According to PET-MAD-S 1.6 (machine-learned potential), zinc blende gallium bismuthide in F-43m ((110) biaxial strain, ε = -2%) has a volume of 31 Å^3/atom.

According to GFN1-xTB (tight binding), ordered Sn0.1Ge0.8Si0.1 in Cm (ε_biax = +3% in the (001) plane, all other strains zero) has a calculated E_g of 0.0 eV.

According to rSCAN, TiRuSi4 in R-3m has a density of states N(E) averaged over approximately E_F ± 0.2 eV of 0.343 states/eV per atom.

According to DFT-PBEsol, Co3Ni2Cu3Al8 in Pmm2 (at 5 GPa) has a maximum first-shell bond length around nickel of 2.924 Å and a relative change in volume ΔV/V_0 of -2.877 %.

At the DFT (LDA) level, ordered Zr0.5Ti0.5Si in Pmmn (under 8 GPa) shows a density of states N(E) averaged over approximately E_F ± 0.2 eV of 0.380 states/eV per atom.

At the DFT-r2SCAN level, AgLiGeS3 in P21 shows a volume of 21 Å^3/atom.

According to EAM (force field), Cu3Co7 in P3m1 has a single-crystal elastic constant C44 of 55.44 GPa.

According to r2SCAN+D3(BJ), ZnPbNCl in P3m1 has a hole eff. mass (directional harmonic avg.) of 1.158 mₑ.

According to RPBE, a freestanding sheet of Ge2SbAlS5 (-0.8% in-plane biaxial strain) (remark: doubtful) has an electron affinity (EA) of 4.0 eV.

According to GLLB-SC, SiO2 (silica) in P6222 (ε_biax = +3% in the (10-10) plane, all other strains zero) has an average electron effective mass of 0.55 mₑ. Experiment gives SiO2 (amorphous) an electron mass of 0.5 m_e (film, tunnelling effective mass, thermally grown thin oxide, Fowler-Nordheim tunnelling).

At the PET-OMAD-S (machine-learned potential) level, ordered Hf0.8Zr0.2N in I4/m (ε_biax = +1.6% in the (001) plane, all other strains zero) shows a strain-induced change in total energy of 11.84 meV/atom and a mean in-plane normal stress in the tension-positive convention of 9.764 GPa.

According to DFT-PBE, ordered Ge1.5Si1.5N4 in R3 ((10-10) biaxial strain, ε = +2.4%) (remark: doubtful) has a hole eff. mass (directional harmonic avg.) of 1.293 mₑ and a strain-induced change in total energy of 16.16 meV/atom.

At the optB88-vdW level, TiZrHfN3 in P3m1 (ε_biax = +2.4% in the (0001) plane, all other strains zero) shows a density of states N(E) averaged over approximately E_F ± 0.2 eV of 0.380 states/eV per atom.

According to PET-OMat-S (machine-learned potential), α-cesium tin bromide (-2% [110] uniaxial strain) has a strain-induced change in total energy of 0.840 meV/atom and a longitudinal stress in uniaxial tension (+) or compression (−) of -0.331 GPa.

At the PET-OMat-S (machine-learned potential) level, Mg3SeTe2 in P-3m1 shows a shear modulus (VRH average) of 32.94 GPa, an E_Hill of 81.11 GPa, a single-crystal elastic constant C11 of 93.26 GPa, a single-crystal elastic constant C12 of 27.85 GPa, a single-crystal elastic constant C13 of 29.16 GPa and a single-crystal elastic constant C33 of 93.78 GPa.

According to DFT-PBEsol, B2PSb in P3m1 has a formation energy of 0.1 eV/atom.

According to PET-OMAD-S (machine-learned potential), Mg4CaBaAs4 in P2/m has a volume of 25 Å^3/atom.

At the SCAN level, GaInSc2O6 in R3 ((0001) biaxial strain, ε = +1.5%) (remark: doubtful) shows a hole eff. mass (directional harmonic avg.) of 2.647 mₑ.

At the DFT-PBEsol level, CuPt2Co5 in P3m1 shows a total magnetic moment per atom of 1.1 μ_B/atom.

At the DFT-r2SCAN level, AlGa2BP4 in Cm shows an average electron effective mass of 0.43 mₑ.

At the DFT-PBE level, Ni2Pd in Immm (remark: doubtful) shows a ρ × λ (directional average) of 4.852 10⁻¹⁶ Ω m².

At the DFT (LDA) level, MoWSTe3 in P3m1 (+1% [11-20] uniaxial strain) shows a hole eff. mass (directional harmonic avg.) of 1.034 mₑ.

At the DFT-PBEsol level, a freestanding sheet of ZrHf2S6 (+1% in-plane biaxial strain) shows a hole eff. mass (directional harmonic avg.) of 0.243 mₑ, a strain-induced change in total energy of 2.087 meV/atom and an average in-plane stress (tensile positive) of 0.939 N/m.

At the DFT-PBE level, ZnCdSSe in P3m1 shows a calculated E_g of 0.7 eV. Experiment gives Cd0.5Zn0.5S0.5Se0.5 (wurtzite, P63mc) a band gap of 2.43 eV (film, 300 K, optical transmission).